HSE06 predicts that GaAl₃P₃N (Pmm2, No. 25) has a computed lowest direct bandgap of 1.633 eV and a harmonic mean of the directional hole effective masses of 0.344 m_0.
r2SCAN+D3(BJ) predicts that NbO2 (Cm) has an electronic DOS in a window of about ±0.4 eV centered on the Fermi energy of 0.438 states/eV per atom.
SevenNet-0 (machine-learned potential) gives BaZn₂GeAl (I4mm, No. 107) (remark: doubtful: it relaxed to a cell whose proportions differ from the given one's by over 8%; without LO-TO splitting) a highest Γ-point phonon frequency of 242 cm-1.
PET-OMAD-S (machine-learned potential) predicts that Na₂Li₂BaP₂ (R3̄m, No. 166) has a C44 of 24.29 GPa, a VRH Poisson's ratio of 0.200, a longitudinal wave velocity of the polycrystalline aggregate of 4.938 km s⁻¹, a polycrystalline transverse sound velocity of 3.023 km s⁻¹ and a Debye temperature from elastic constants of 354.9 K.
HSE06 predicts that MgLa₂TiO₆ (C2/m, No. 12) has a computed lowest direct bandgap of 5.059 eV.
SevenNet-l3i5 (machine-learned potential) gives MnFeInGa (Pmmm) (remark: doubtful: it relaxed to a cell whose proportions differ from the given one's by over 8%) an atomic volume of 15.2 Å3/atom.
mBEEF gives WCuAl (P3112) a formation energy from the elements of 0.18 eV atom⁻¹.
PET-OMat-S (machine-learned potential) gives AuAlS₂ (I4/mcm, No. 140) a minimum optical phonon frequency ω_min at the Γ point (imaginary modes negative) of -177.3 cm-1.
PET-OMAD-S (machine-learned potential) predicts that La₂LuSnN (P4/mmm, No. 123) has a formation energy from the elements of -1.01 eV atom⁻¹.
PBEsol predicts that Sn₄Se₃Te (R3̄m, No. 166) has an atomic volume of 27.4 Å3/atom.
PBEsol gives Ba₂VS₂Se₂ (I4/mmm, No. 139) an atomic volume of 24.7 Å3/atom.
HSE06 gives HfZr2As4 (I-42d) an electronic DOS in a window of about ±0.4 eV centered on the Fermi energy of 0.133 states/eV per atom and an energy relative to the composition-weighted average of Hf₃As₄ and Zr₃As₄ in their I4̄3d forms of -0.261 meV per atom.
PBEsol predicts that MgCd2S3 (P3m1) (-2% biaxial strain in the (0001) plane) has a computed lowest direct bandgap of 1.390 eV.
Experiment gives KYS2 (R-3m) a volume of 25.54 Å³/atom (293 K, diffraction). PET-OMAD-S+D3(BJ) (machine-learned potential) gives KYS₂ (P3̄m1, No. 164) an atomic volume of 24.3 Å3/atom.
HSE06 gives Rh₄Co (I4/m, No. 87) (remark: without LO-TO splitting) a highest Γ-point phonon frequency of 241 cm-1.
RS-DDH gives MgGa₄P₄S (R3m, No. 160) (on the lattice of CdGa4P4S) a computed band-gap energy of 2.05 eV.
HISS predicts that MgZnHg₂S₄ (I4̄2m, No. 121) (remark: without LO-TO splitting) has a highest Γ-point phonon frequency of 338 cm-1.
PBEsol gives Zr₅TiSi₄ (P4/m, No. 83) a minimum optical phonon frequency ω_min at the Γ point (imaginary modes negative) of 135.5 cm-1, a phonon resistivity ρph perpendicular to c at T = 300 K of 40.01 uOhm cm, a phonon-induced electrical resistivity in the c direction at 300 K of 34.60 uOhm cm, an electron-phonon coupling constant λ of 0.390 and an electron MFP at 300 K of 4.173 nm.
PBEsol gives Cd2Ag3 (Immm) (-4.5% uniaxial strain along [001]) an electronic DOS in a window of about ±0.2 eV centered on the Fermi energy of 0.278 states/eV per atom, a ΔE vs. the undeformed cell of 10.63 meV per atom and a stress along the uniaxial loading direction (positive for tension) of -4.626 GPa.
PBEsol predicts that KTlS₂ (P6̄m2, No. 187) has a C13 of 4.78 GPa, a C33 of 34.02 GPa, a C44 of 8.82 GPa, a VRH Poisson's ratio of 0.329, a longitudinal wave velocity of the polycrystalline aggregate of 2.765 km s⁻¹ and a polycrystalline transverse sound velocity of 1.397 km s⁻¹.
GAM predicts that K2HfBr6 (C2/m) has a formation energy from the elements of -1.56 eV atom⁻¹.
Experiment gives unstrained CdSe (zincblende, F-43m) a band gap of 1.7 eV (300 K). LDA predicts that zinc-blende CdSe (F-43m) (+1% biaxial strain in the (110) plane) has a computed lowest direct bandgap of 0.328 eV.
As measured, InP (F-43m) has a thermal conductivity of 67 W/(m K) (298 K). r2SCAN predicts that InP has an average lattice thermal conductivity at 300 K of 77.83 W m⁻¹ K⁻¹ and a direction-averaged lattice contribution to the thermal conductivity at 300 K with every element isotopically pure of 78.69 W m⁻¹ K⁻¹.
LDA predicts that CsNa₂Sb (R3m, No. 160) has an atomic volume of 38.9 Å3/atom.
PBEsol predicts that SnGeSTe (Pm) has a shortest Sn nearest-neighbour distance of 2.705 Å and a first-shell Sn bond distance (max.) of 3.177 Å.
RPA@r2SCAN gives Tl₂HSCl (P4mm, No. 99) a formation energy from the elements of -0.62 eV atom⁻¹.
PET-MAD-S 1.6 (machine-learned potential) gives B₆P₂AsSb₃ (P3m1, No. 156) an atomic volume of 15.2 Å3/atom.
r2SCAN+D3(BJ) gives Ga₂TeS (P6₃mc, No. 186) (+2.4% biaxial strain in the (0001) plane, other dimensions held) a computed lowest direct bandgap of 1.038 eV.
r2SCAN gives CaMnRhP₂ (I4̄m2, No. 119) (-0.5% uniaxial strain along [100]) a computed band-gap energy of 0.00 eV.
HSE03 gives PdCu₃ (P6₃/mmc, No. 194) (remark: doubtful: it includes the strain energy of another functional's geometry) a structural energy difference relative to the I4/mmm form of -2.55 meV per atom.
MN15-L gives SnSi₇ (Amm2, No. 38) (on the lattice of GeSi7) a computed lowest direct bandgap of 0.472 eV.
HSE06 predicts that Pt₂Rh₃Au₄ (Fmm2, No. 42) has an electron spin polarization in an energy window around EF of -50.66 % and a maximum spin magnetic moment on a single atom of 1.397 μB.